Y2CrMoCSi2 (Cm), Mn substituting for Cr, 1 in 4
functional: DFT-r2SCAN
lattice constant a: 10.87 Å
lattice constant b: 3.798 Å
lattice constant c: 7.069 Å
mean distance from the doped site to its nearest neighbour: 1.903 Å
change in volume per atom: 0.986 %

magnesium vanadium iodide MgVI₄ (P2/m), atomically thin sheet, 1-layer
functional: MS1
electron affinity: 2.77 eV

NaVO₂F₂ (P2₁), point defect Li_Na, on 1 of 4 sublattice sites
functional: DFT-PBEsol
substitution energy: -0.08 eV

ilmenite-type MgGeO₃ (R-3), point defect Sn_Mg, on 1 of 8 sublattice sites
functional: DD-r2SCANH
remark: doubtful
calculated widest gap near the Fermi level: 4.065 eV
experiment: undoped MgGeO3 (Pbca): optical gap = 5.68 eV (polycrystal, 295 K, diffuse reflectance)

vanadium tin sulfide VSnS₄ (P2/c)
functional: rVV10
density of states within about 0.4 eV of the Fermi level: 0.420 states/eV per atom
spin polarisation near the Fermi level: 64.78 %
largest spin moment on one atom: 0.922 μB

Cs₂PoCl₂Br₄ (I4/mmm), (1 0 1) face, 18.8 Å slab
functional: DFT-PBEsol
ionization energy: 6.34 eV

cesium palladium hydride Cs₂PdH₂ (Pnnm), point defect V_Pd (q = 0), 30-atom supercell, elemental reference states
functional: DFT-HSE06
remark: doubtful: it includes the strain energy of another functional's geometry
defect formation energy: 1.39 eV

NbW₃S₃Se₅ (Pm), point defect V_Se (q = 0) (site 4 of 5), 24-site supercell
functional: HISS
remark: doubtful: the average over energy may be far from the value at the Fermi level itself, and can even change the other way
density of states within about 0.4 eV of the Fermi level: 0.099 states/eV per atom